| Formula | Symmetry | Theory | Bulk modulus B0 [GPa] | measured |
|---|---|---|---|---|
| Ni2Re | Immm, No. 71 | r²SCAN | 298 | - |
| B20 MnGe | - | r²SCAN | 78 | bulk modulus 106 GPa (cubic B20, powder, neutron diffraction under pressure) |